Computed values

r2SCAN run on PtAu2ZrO5 [Pm] finished: largest site-resolved magnetic moment = 0.12 Bohr magnetons, μ_0M_s = 0.01 T, magnitude of the spin polarization at the Fermi level = 33 %, min(E_non-FM) − E_FM = 17 meV per magnetic atom
r2SCAN+U run on titanium niobium oxide TiNb2O4 [P1, No. 1] finished: largest site-resolved magnetic moment = 0.69 Bohr magnetons, μ_0M_s = 0.03 T, magnitude of the spin polarization at the Fermi level = 1 %
r2SCAN run on Y2CoNi9 intermetallic [Pmma, No. 51] finished: largest site-resolved magnetic moment = 1.90 Bohr magnetons, μ_0M_s = 0.37 T, magnitude of the spin polarization at the Fermi level = 56 %, min(E_non-FM) − E_FM = 31 meV per magnetic atom
HSE06 run on copper cadmium oxide CuCdO2 [P2/c, No. 13] (remark: the magnetic order is undecided) finished: largest site-resolved magnetic moment = 0.71 Bohr magnetons, μ_0M_s = 0.00 T, min(E_non-FM) − E_FM = -11 meV per magnetic atom
r2SCAN+rVV10 run on VSb [Cmcm] finished: largest site-resolved magnetic moment = 2.17 Bohr magnetons, μ_0M_s = 0.00 T, magnitude of the spin polarization at the Fermi level = 0.00 %, min(E_non-FM) − E_FM = -194.2 meV per magnetic atom
r2SCAN run on YNiRuIrPdZn [Cm, No. 8] (remark: the magnetic order is undecided) finished: largest site-resolved magnetic moment = 0.48 Bohr magnetons, μ_0M_s = 0.01 T, magnitude of the spin polarization at the Fermi level = 1 %, min(E_non-FM) − E_FM = 0.0 meV per magnetic atom
r2SCAN run on YFe10Ge2 [I4/mmm] finished: largest site-resolved magnetic moment = 2.87 Bohr magnetons, μ_0M_s = 1.71 T, magnitude of the spin polarization at the Fermi level = 35 %, min(E_non-FM) − E_FM = 40 meV per magnetic atom
r2SCAN run on magnesium indium oxide Mg2InO4 [P21/m, No. 11] finished: largest site-resolved magnetic moment = 0.58 Bohr magnetons, μ_0M_s = 0.00 T, min(E_non-FM) − E_FM = -13 meV per magnetic atom
r2SCAN+rVV10 run on bismuth ruthenium tantalum oxide BiRuTaO7 [P21, No. 4] finished: largest site-resolved magnetic moment = 1.35 Bohr magnetons, μ_0M_s = 0.00 T, min(E_non-FM) − E_FM = -31 meV per magnetic atom
HSE06 run on Rb2MnBrCl6 [C2/m, No. 12] (remark: the magnetic order is undecided) finished: largest site-resolved magnetic moment = 3.69 Bohr magnetons, μ_0M_s = 0.00 T, min(E_non-FM) − E_FM = -1 meV per magnetic atom
r2SCAN run on Nd6Fe2Ga [Immm] (remark: 4f moments left out) finished: largest site-resolved magnetic moment = 2.56 Bohr magnetons, μ_0M_s = 0.00 T, magnitude of the spin polarization at the Fermi level = 0.00 %, min(E_non-FM) − E_FM = -28 meV per magnetic atom
r2SCAN+U run on manganese chromium oxide Mn6CrO7 [C2/m, No. 12] finished: largest site-resolved magnetic moment = 4.22 Bohr magnetons, μ_0M_s = 0.00 T, min(E_non-FM) − E_FM = -78 meV per magnetic atom
r2SCAN run on Ti2V4CoGa3 intermetallic [R-3m, No. 166] finished: largest site-resolved magnetic moment = 1.61 Bohr magnetons, μ_0M_s = 0.00 T, magnitude of the spin polarization at the Fermi level = 0.00 %
r2SCAN+U run on copper molybdate (CuMoO4) [C2/c, No. 15] finished: largest site-resolved magnetic moment = 0.71 Bohr magnetons, μ_0M_s = 0.12 T, min(E_non-FM) − E_FM = 1 meV per magnetic atom
r2SCAN run on Mn3IrAl2 intermetallic [Amm2, No. 38] finished: largest site-resolved magnetic moment = 3.54 Bohr magnetons, μ_0M_s = 0.00 T, magnitude of the spin polarization at the Fermi level = 0.00 %, min(E_non-FM) − E_FM = -158.9 meV per magnetic atom
r2SCAN+U run on copper iron aluminum oxide Cu2FeAlO5 [P-1, No. 2] finished: largest site-resolved magnetic moment = 3.98 Bohr magnetons, μ_0M_s = 0.00 T, min(E_non-FM) − E_FM = -41 meV per magnetic atom
r2SCAN+U run on BiMnTeO6 [P21/c, No. 14] finished: largest site-resolved magnetic moment = 3.32 Bohr magnetons, μ_0M_s = 0.00 T, min(E_non-FM) − E_FM = -1 meV per magnetic atom
r2SCAN+U run on NiCr2GeO6 [R3, No. 146] finished: largest site-resolved magnetic moment = 2.50 Bohr magnetons, μ_0M_s = 0.48 T, min(E_non-FM) − E_FM = -22 meV per magnetic atom
r2SCAN run on YMn2Co [P2/c] finished: largest site-resolved magnetic moment = 3.49 Bohr magnetons, μ_0M_s = 0.00 T, magnitude of the spin polarization at the Fermi level = 0.00 %, min(E_non-FM) − E_FM = -40 meV per magnetic atom
r2SCAN run on L10 NiCu finished: largest site-resolved magnetic moment = 0.37 Bohr magnetons, μ_0M_s = 0.19 T, magnitude of the spin polarization at the Fermi level = 57 %, min(E_non-FM) − E_FM = 7 meV per magnetic atom
r2SCAN run on Ti2(CN2)3 [P6322, No. 182] finished: largest site-resolved magnetic moment = 0.72 Bohr magnetons, μ_0M_s = 0.18 T, min(E_non-FM) − E_FM = 18 meV per magnetic atom
r2SCAN run on V3In2Sn5 intermetallic [Amm2, No. 38] finished: largest site-resolved magnetic moment = 2.21 Bohr magnetons, μ_0M_s = 0.00 T, magnitude of the spin polarization at the Fermi level = 0.00 %
r2SCAN run on Sc3Fe3GaGe2 [P-62m] (remark: the magnetic order is undecided) finished: largest site-resolved magnetic moment = 2.84 Bohr magnetons, μ_0M_s = 0.00 T, magnitude of the spin polarization at the Fermi level = 0.00 %, min(E_non-FM) − E_FM = -3 meV per magnetic atom
r2SCAN+U run on zinc vanadium oxide ZnV3O7 [Pnma, No. 62] finished: largest site-resolved magnetic moment = 0.73 Bohr magnetons, μ_0M_s = 0.26 T, min(E_non-FM) − E_FM = 1 meV per magnetic atom
r2SCAN run on barium molybdenum oxide BaMoO3 [P63/mmc, No. 194] finished: largest site-resolved magnetic moment = 0.65 Bohr magnetons, μ_0M_s = 0.00 T, magnitude of the spin polarization at the Fermi level = 0.00 %
r2SCAN+U run on osmium vanadium oxide OsVO4 [I41md, No. 109] finished: largest site-resolved magnetic moment = 1.03 Bohr magnetons, μ_0M_s = 0.00 T
r2SCAN+rVV10 run on Fe2SBr2 [Ibam, No. 72] finished: largest site-resolved magnetic moment = 3.42 Bohr magnetons, μ_0M_s = 0.00 T
r2SCAN run on gadolinium copper oxide GdCu3O3 [P2/c, No. 13] finished: largest site-resolved magnetic moment = 6.84 Bohr magnetons, min(E_non-FM) − E_FM = -5 meV per magnetic atom
r2SCAN+U run on LiCuMg3Ni3O8 [C2/m] finished: largest site-resolved magnetic moment = 1.68 Bohr magnetons, μ_0M_s = 0.30 T, magnitude of the spin polarization at the Fermi level = 46 %, min(E_non-FM) − E_FM = -65 meV per magnetic atom
r2SCAN run on silver copper iron selenide AgCuFe2Se4 [I-4, No. 82] finished: largest site-resolved magnetic moment = 3.45 Bohr magnetons, μ_0M_s = 0.00 T, min(E_non-FM) − E_FM = -381 meV per magnetic atom
r2SCAN+rVV10 run on KMgAlIrO6 [P312] (remark: the magnetic order is undecided) finished: largest site-resolved magnetic moment = 1.16 Bohr magnetons, μ_0M_s = 0.00 T
r2SCAN run on epsilon-diiron nitride (remark: the magnetic order is undecided) finished: largest site-resolved magnetic moment = 2.66 Bohr magnetons, μ_0M_s = 0.73 T, magnitude of the spin polarization at the Fermi level = 7 %, min(E_non-FM) − E_FM = -15 meV per magnetic atom [measured: Fe2N (Pbcn): ordered moment = 0.06 μB (for Fe, average moment per Fe); Fe2N (ζ, Pbcn): saturation moment per atom = 0.033 μB (0 K)]